Computed values

| Crystal | Space group | System | Theory | Remark | Result | expt. |
|---|---|---|---|---|---|---|
| Pt2Zr4CN | P-3m1 | - | DFT (r2SCAN) | - | volume 16.1 Å³/atom | - |
| TaRb3SeTe3 | R3m | - | N12 | doubtful: it includes the strain energy of another functional's geometry | E_form -0.76 eV/atom | - |
| CsYS2O8 | P-3m1 | - | SevenNet-0 (machine-learned potential) | - | lowest optical-branch frequency at the BZ center (negative for an imaginary mode) -34.74 cm-1 | - |
| HgNa2Rb2P2 | R-3m | - | DFT (r2SCAN) | - | volume 33.3 Å³/atom | - |
| Ti4CoPd | P4/mmm | - | DFT (PBEsol) | - | unit cell dimension a 2.992 Å; c lattice constant 9.828 Å; calculated density 6.735 g/cm³; average nearest-neighbour interatomic distance 2.640 Å | - |
| Ba4Hf3O10 | I4/mmm | +2.25% shear strain between [100] and [001] | hybrid DFT (HSE06) | - | computed minimum vertical band gap 5.263 eV; strain energy 1.619 meV/atom; shear stress component 1.493 GPa | - |
| Al3RhMg2 | R-3m | - | LAK | - | E_form -0.45 eV/atom | - |
| K2CsP | Fm-3m | - | DFT (r2SCAN) | - | calculated density 3.002 g/cm³; average nearest-neighbour interatomic distance 3.517 Å; unit cell dimension a 8.121 Å; ⟨d⟩ from the Cs site to its 8 NNs 3.517 Å | - |
| ZnTi2N | R-3m | - | DFT (r2SCAN) | - | ρ0λ within the basal plane 11.39 10⁻¹⁶ Ω m²; ρ0λ along c 15.39 10⁻¹⁶ Ω m² | - |
| germanium(IV) sulfide | Pna2_1 | - | DFT (PBEsol) | - | volume 23.2 Å³/atom | GeS2 (I-42d): volume = 22.88 Å³/atom (diffraction) |
| HfSc2SrO6 | R-3 | - | GW (G₀W₀@PBEsol) | - | computed band gap 6.19 eV | - |
| YGa2 | P6/mmm | - | PET-OMAD-S (machine-learned potential) | - | ω_max(Γ) of the simulation cell 275.3 cm-1 | - |
| Zn2Mg3O5 | I4/mmm | pressure: 12 GPa | DFT (PBEsol) | - | computed band gap 2.44 eV | - |
| SnTiHf2C4 | P3m1 | - | hybrid DFT (HSE06) | - | computed minimum vertical band gap 1.876 eV; hole eff. mass (directional harmonic avg.) 0.479 mₑ | - |
| V2Ti4C3 | P31m | - | SevenNet-l3i5 (machine-learned potential) | without LO-TO splitting | ω_max(Γ) 681 cm-1 | - |
| barium triselenide | C2/m | - | DFT (LDA) | - | volume 27.9 Å³/atom | BaSe3 (P-421m): volume = 28.15 Å³/atom (diffraction) |
| WYO4 | Cmmm | -2% (001) biaxial strain | DFT (r2SCAN) | - | lowest optical-branch frequency at the BZ center (negative for an imaginary mode) -65.68 cm-1 | - |
| AuCaSrP | F-43m | - | DFT (LDA) | - | hole eff. mass (directional harmonic avg.) 0.117 mₑ; G_VRH 30.71 GPa; isotropic Young's modulus in the Voigt–Reuss–Hill (VRH) scheme 79.03 GPa; elastic tensor component C11 126.3 GPa; elastic tensor component C12 29.53 GPa | - |
| Ga4SrBaO8 | F-43m | - | r²SCAN+D4 | - | computed band gap 2.22 eV | - |
| SrBaRbO6Cl | R3m | - | evGW0@r²SCAN | - | computed minimum vertical band gap 3.725 eV | - |
| CdCuAgGeS4 | I-4 | in the unit cell of AgCuCdSiS4 | DFT (r2SCAN) | - | computed band gap 0.82 eV | - |
| lonsdaleite germanium | - | +1.5% shear, axes [0001] and [11-20] | Tersoff (force field) | - | strain energy 0.851 meV/atom; shear stress component 0.803 GPa | - |
| SnIn2AgAu2 | P-4m2 | -1.5% (001) biaxial strain | HSE12s | - | computed band gap 0.00 eV | - |
| Y2GeCl2 | C2/m | - | HSE06+D3(BJ) | - | computed band gap 0.36 eV | - |
| BiSbO3 | Pna2_1 | - | DFT (r2SCAN) | - | computed band gap 2.86 eV | - |
| SrMgCu2Ga2 | P-3m1 | - | DFT (r2SCAN) | - | electronic density of states near the Fermi level (within about 0.2 eV) 0.347 states/eV per atom; direction-averaged ωp 5.354 eV; unscreened plasma energy in the basal plane 6.444 eV; intraband plasma energy for polarisation parallel to the c axis 1.716 eV; direction-averaged ρλ 14.48 10⁻¹⁶ Ω m²; ρ0λ within the basal plane 10.25 10⁻¹⁶ Ω m² | - |
| Ba2SeTe | P4/mmm | - | r²SCANh | - | computed band gap 2.62 eV | - |
| CoTaSi | F-43m | - | PET-OMat-S (machine-learned potential) | - | E_form -0.60 eV/atom | - |
| SnSTe | P-3m1 | - | r²SCAN+rVV10 | - | volume 27.6 Å³/atom | - |
| Sc2AlGa | Fm-3m | - | hybrid DFT (HSE06) | - | elastic tensor component C44 86.95 GPa; νH 0.275 | - |
| CaAl2O4 | P21/m | +2.4% uniaxial strain along [100], other dimensions held | hybrid DFT (HSE06) | - | computed minimum vertical band gap 6.803 eV | - |
| InTl2Sc3Se6 | C2/m | - | DFT (LDA) | - | volume 23.8 Å³/atom | - |